Computed values

formula, space group, system, measured, functional, remark, result
InSbTe3, No. 160, "sheet, 2 layers", -, PBEsol+D3(BJ), doubtful, work function 4.6 eV
ordered Sc0.8In0.2N, No. 166, "neutral In antisite on the Sc site (site 2 of 2), 30-atom cell, from the pure elements", -, PET-OMat-S (machine-learned potential), -, E_form 4.6 eV
Al9Ir2, No. 14, -, volume = 16.23 Å³/atom (diffraction), GGA-PBE, -, V/N 16 Å^3/atom
(10-10) In6P3SbAs2 surface, No. 157, 6.4 Å film, -, r2SCAN+rVV10, -, computed minimum vertical band gap 1.531 eV
Bi4Sb2STe8, No. 2, "substitutional Mg impurity at the Bi site (next to 2 S and 4 Te), 1 in 8", -, DFT-LDA, doubtful: it includes the strain energy of another functional's geometry, substitutional energy -1.0 eV
MgZn2O3, P3m1, "neutral O vacancy (site 5 of 6), 36-atom cell, from the pure elements", -, GGA-PBEsol, -, E_form 3.8 eV
rock-salt TaC, Fm-3m, "(110) surface, 11.1 Å film", -, GGA-PBEsol, -, electronic DOS in a window of about ±0.2 eV centered on the Fermi energy 0.378 states/eV per atom
(010) Ga2InAs3 surface, No. 44, 6.2 Å film, -, r²SCAN, -, E_surf 0.7 J/m2